Simulation summary

ordered InSbSe<sub>0.25</sub>S<sub>0.75</sub> [Cm, No. 8] by OFR2 (remark: doubtful: it includes the strain energy of another functional's geometry) -> alloy formation enthalpy from the Pm parent compounds InSbSe and InSbS 0.207 meV per atom
IrRu<sub>3</sub> [Imm2, No. 44], (100) face, film thickness 6.8 Å by r²SCAN -> electronic density of states near the Fermi level (within about 0.2 eV) 1.246 states/eV per atom
IrNb [P4/mmm, No. 123], (101) face, film thickness 4.6 Å by rVV10 (remark: doubtful: it includes the strain energy of another functional's geometry) -> γ<sub>surf</sub> 2.3 J m⁻²
Mg2MnI6 [P-31m], sheet, 1 layer by r²SCAN -> magnetic moment per atom 0.6 μB/atom
AlGa<sub>2</sub>BP<sub>4</sub> [P3m1, No. 156], neutral vacant Ga site (site 1 of 2), supercell size: 32 atoms by r2SCAN+rVV10 (remark: doubtful: the moment doesn't fit the electron count, so bands are partly filled on this k-mesh) -> cell spin magnetic moment 1.144 μ_B, largest atomic spin magnetic moment 0.417 μ_B
MoSc<sub>5</sub>N<sub>6</sub> [C2/m, No. 12], F-on-N substitution (site 2 of 2), substituted fraction x = 1/18 by r²SCAN -> lattice parameter a 5.453 angstrom, unit-cell edge length b 9.457 angstrom, length of lattice vector c 5.455 angstrom, average distance from the impurity site to the 6 nearest atoms 2.371 angstrom, ΔV/V (per-atom volumes) 0.878 %
Al<sub>7</sub>Ag<sub>5</sub> [Pm, No. 6] by HSE06 -> electronic density of states near the Fermi level (within about 0.4 eV) 0.272 states/eV per atom
Ni<sub>2</sub>Ca [P6<sub>3</sub>/mmc, No. 194], (10-10) face, film thickness 8.6 Å by SevenNet-0 (machine-learned potential) -> γ<sub>surf</sub> 0.8 J m⁻²
Mn6CN2 [P-31m], (11-20) surface, 4.7 Å film by r²SCAN -> electronic density of states near the Fermi level (within about 0.2 eV) 0.412 states/eV per atom, spin polarization near E<sub>F</sub> 20.04 %, largest atomic spin magnetic moment 3.470 μ_B
La2Ir4AsP3 [P-4m2], neutral Ir vacancy (site 3 of 3), 30-atom cell by r²SCAN -> electronic density of states near the Fermi level (within about 0.4 eV) 0.458 states/eV per atom
CdTi<sub>2</sub>C MAX phase, neutral vacant Cd site, supercell size: 32 atoms by r²SCAN -> electronic density of states near the Fermi level (within about 0.4 eV) 0.603 states/eV per atom
wurtzite InN [P63mc], (10-10) surface, 12.3 Å film by SCAN (remark: doubtful: it includes the strain energy of another functional's geometry) -> γ<sub>surf</sub> 1.4 J m⁻²
Mo<sub>2</sub>MgSi<sub>2</sub> [P4/mbm, No. 127], Ta-on-Mo substitution, substituted fraction x = 1/12 by HSE06 -> electronic density of states near the Fermi level (within about 0.4 eV) 0.137 states/eV per atom
Al<sub>5</sub>NiRh<sub>6</sub> [Cmmm, No. 65], (010) face, film thickness 18.8 Å by HSE06 (remark: doubtful) -> workfunction 4.8 eV
Pu2Pt [Pnma] by GGA-PBEsol -> magnetic moment per atom 3.9 μB/atom
LaAcRb<sub>2</sub>S<sub>4</sub> [P2/m, No. 10], P-on-S substitution (next to 2 Ac, 1 La and 3 Rb), substituted fraction x = 1/16 by GGA-PBEsol -> ΔE<sub>sub</sub> 3.4 eV
Hf<sub>2</sub>YN<sub>3</sub> [P-3m1, No. 164], (11-20) face, film thickness 8.1 Å by HSE06 -> workfunction 2.9 eV
ZrRa<sub>2</sub>O<sub>4</sub> [I4/mmm, No. 139], (001) face, film thickness 13.8 Å by PET-MAD-S 1.6 (machine-learned potential) -> γ<sub>surf</sub> 0.4 J m⁻²
PdCa<sub>2</sub>H<sub>4</sub> [I4/mmm, No. 139], (100) face, film thickness 7.0 Å by vdW-DF-cx -> VBM depth below vacuum 3.1 eV
hexagonal close-packed Ru, (10-11) face, film thickness 6.1 Å by HSE06 -> electronic density of states near the Fermi level (within about 0.2 eV) 1.077 states/eV per atom
Y<sub>2</sub>NBi [P4/nmm, No. 129] by GGA-PBEsol -> electronic density of states near the Fermi level (within about 0.4 eV) 0.142 states/eV per atom
ordered In<sub>0.25</sub>Al<sub>0.75</sub>P<sub>0.5</sub>Sb<sub>0.5</sub> [R3m, No. 160] by r2SCAN+SOC -> effective mass of electrons 0.14 m0
PtCo<sub>2</sub>Ir [R-3m, No. 166], (11-20) face, film thickness 6.6 Å by r²SCAN -> average nearest-neighbour interatomic distance 2.509 angstrom, geometric slab thickness excluding atomic radii 5.315 angstrom, shortest interatomic contact 2.441 angstrom
IrFe<sub>2</sub> [Cmcm, No. 63], (001) face, film thickness 8.0 Å by GGA-PBEsol (remark: not the ground state; doubtful) -> electronic density of states near the Fermi level (within about 0.2 eV) 1.235 states/eV per atom, spin polarization near E<sub>F</sub> 1.66 %, largest atomic spin magnetic moment 2.476 μ_B
CuNbTe<sub>2</sub> [P2<sub>1</sub>/m, No. 11], (010) face, film thickness 3.8 Å by r²SCAN -> CBM depth below vacuum 4.4 eV
Ir4Co [R-3m], (10-11) surface, 9.3 Å film by r²SCAN -> magnetic moment per atom 0.5 μB/atom
CuAgScY [P4mm, No. 99], (110) face, film thickness 11.9 Å by HSE06 -> workfunction 3.4 eV
ordered In<sub>0.25</sub>Al<sub>0.75</sub>As<sub>0.75</sub>P<sub>0.25</sub> [Pm, No. 6] by evGW0@r2SCAN -> calculated energy band gap 1.9 eV
Pt<sub>5</sub>MnP [P4/mmm, No. 123] by SevenNet-l3i5 (machine-learned potential) -> V/N 15 Å³ per atom
GaPdU [P31m, No. 157], neutral vacant Pd site (next to 6 Ga and 3 U), supercell size: 27 atoms by GGA-PBEsol -> electronic density of states near the Fermi level (within about 0.4 eV) 1.928 states/eV per atom, spin polarization near E<sub>F</sub> 63.09 %, cell spin magnetic moment 19.42 μ_B, largest atomic spin magnetic moment 1.950 μ_B
orthorhombic perovskite RuCaO<sub>3</sub> by GGA-PBEsol -> V/N 11 Å³ per atom [expt.: volume 11.29 Å³/atom (diffraction)]
cotunnite PbCl<sub>2</sub> by HSE06 -> V/N 28 Å³ per atom [expt.: volume 25.91 Å³/atom (diffraction)]